Simulation summary

According to r2SCAN, La₂BiSbO₄Te₂ [Amm2] has a direction-averaged hole mass m_h (harmonic mean) of 0.822 m0, a highest Γ-point phonon frequency of the simulation cell of 508.3 cm^-1 and an E_mix (ref. LaBiO₂Te and LaSbO₂Te, both I4mm) of -13.14 meV per atom. According to BLYP, the (010) facet of Mg₂AgInSe₄ [Cm] (4.3 Å thick film) has a computed lowest direct band-gap energy E_dir of 1.985 eV. At the MS-B86bl level, the (110) facet of RuPt₄Pd [P4/mmm] (5.8 Å thick film) shows a workfunction of 5.30 eV. According to optPBE-vdW, Co₄Pt₅Ni₄ [I4/m] (remark: doubtful: it includes the strain energy of another functional's geometry) has a formation energy per atom of -0.02 eV atom⁻¹. At the PBEsol level, the Va_In× defect (site 1 of 4) in In₄P₃Sb [P1] (periodic cell with 32 atoms) (remark: doubtful: the moment doesn't fit the electron count, so bands are partly filled on this k-mesh) shows a net spin magnetisation per cell of 0.780 μB and a maximum atom-resolved spin moment of 0.112 μB. At the HSE06 level, the Te_Cu defect in černýite (copper cadmium tin sulphide) (1 in every 8 substituted) shows a computed largest energy gap near the Fermi level of 0.679 eV and a computed energy separation between the highest filled and lowest empty states of 0.000 eV. Experiment gives undoped Cu2CdSnS4 (I-42m) a band gap of 1.45 eV. At the DD-RSH-CAM level, a neutral Se vacancy (site 1 of 3) in CdSe [R3m] (24-atom cell) shows a computed largest energy gap near the Fermi level of 2.261 eV and a computed energy separation between the highest filled and lowest empty states of 2.261 eV. In experiments on undoped CdSe (phase not stated), the band gap is 1.8 eV (300 K, direct; wurtzite or zinc blende not distinguished). According to HSEsol, the Cd_Ga defect in NbPt₉Ga₂ [P4/mmm] (1 in every 4 substituted) has a D(E) averaged from about 0.4 eV below to about 0.4 eV above E_F of 0.384 states/eV per atom. According to HSE06, Sb substituting for Te (site 1 of 2) in Ag2Ga2STe3 [C2] (1 in 12) (remark: doubtful: it includes the strain energy of another functional's geometry) has an energy of substitution of 1.28 eV. According to MACE-MPA-0+D3(BJ) (machine-learned potential), Ag₂TlAlS₄ [I-4] has an isotropic shear modulus μ (Hill approximation) of 12.23 GPa, a VRH-averaged elastic modulus E of 34.24 GPa, an elastic stiffness coefficient c11 of 67.80 GPa, an elastic stiffness coefficient c12 of 55.61 GPa, an elastic stiffness coefficient c13 of 53.04 GPa and an elastic stiffness coefficient c33 of 60.11 GPa. According to HSE06, Ba₃InO [Pm-3m] has a bulk modulus K of 34 GPa. According to r2SCAN, the Bi_Te defect (site 1 of 6) in scandium sesquitelluride [P-1] (1 in every 24 substituted) has a unit-cell parameter a of 7.166 Å, a b of 7.175 Å, a length of lattice vector c of 13.83 Å, a mean dopant–neighbour distance over the 4 closest atoms of 2.963 Å and a relative change in mean atomic volume of -0.249 %.